First-principles data

## titanite-type CaGe2O5 [C2/c], +3.6% shear strain between [100] and [010]
HSE06 hybrid DFT results
theoretical smallest direct gap: 4.649 eV
energy relative to the unstrained cell: 2.824 meV/atom
shear stress: 2.205 GPa

## NbC [F-43m]
OFR2 results
density of states within about 0.2 eV of the Fermi level: 0.479 states/eV per atom
mean Fermi velocity: 5.503 10⁵ m/s
energy relative to the rocksalt structure: 575.4 meV/atom

## MgTe [F-43m], -3% uniaxial strain along [111]
PET-MAD-S 1.6 (machine-learned potential) results
volume: 33.3 Å³/atom
measured: unstrained MgTe (P63mc): volume 32.42 Å³/atom (diffraction)

## BiVSe4 [C2/m], on the lattice of BiTaSe4
r²SCAN+D3(BJ) results
density of states within about 0.2 eV of the Fermi level: 0.658 states/eV per atom
spin polarisation near the Fermi level: 27.94 %
largest spin moment on one atom: 1.330 μB

## La2Pd2O7 [Fd-3m]
r2SCAN meta-GGA results
formation energy: -2.02 eV/atom

## Zr5PtFe4 [P4/mmm], spins alternating (110) planes
DFT (PBEsol) results
volume: 15.8 Å³/atom

## PbMgZnSe3 [P3m1]
TASK results
hole mass (harmonic mean over directions): 0.782 m_e

## Zr5Se4 [I4/m]
DFT (PBEsol) results
volume: 21.5 Å³/atom

## Cs2RbMnO4 [Imm2], spins parallel
r2SCAN meta-GGA results
largest spin moment on one atom: 1.690 μB

## LiBi4Ta3O14 [C2/c]
DFT (PBEsol) results
hole mass (harmonic mean over directions): 1.237 m_e
shear modulus (Hill average): 70.50 GPa
Young's modulus (Hill average): 178.3 GPa
Poisson's ratio (Hill average): 0.265
longitudinal speed of sound in a polycrystal: 4.930 km/s

## EuAg2Si2 [I4/mmm], -1.6% biaxial strain in the (110) plane
r2SCAN meta-GGA results
density of states within about 0.2 eV of the Fermi level: 0.919 states/eV per atom
spin polarisation near the Fermi level: 71.85 %
largest spin moment on one atom: 6.409 μB

## Li2TaO3 [C2/c]
RPA@r²SCAN results
formation energy: -2.50 eV/atom

## Al2SiO [I-42d]
r2SCAN meta-GGA results
volume: 15.4 Å³/atom

## Y2CuAgSe4 [Pm], +2.4% biaxial strain in the (001) plane, other dimensions held
r2SCAN meta-GGA results
mean distance to the nearest neighbour: 2.619 Å
shortest distance from Ag to its first shell of neighbours: 2.617 Å
longest distance from Ag to its first shell of neighbours: 2.724 Å

## Rb2HfCl4Br2 [C2/m]
TASK results
theoretical band gap: 4.93 eV

## SnGe8C7 [P3m1]
rev-vdW-DF2 results
theoretical band gap: 0.00 eV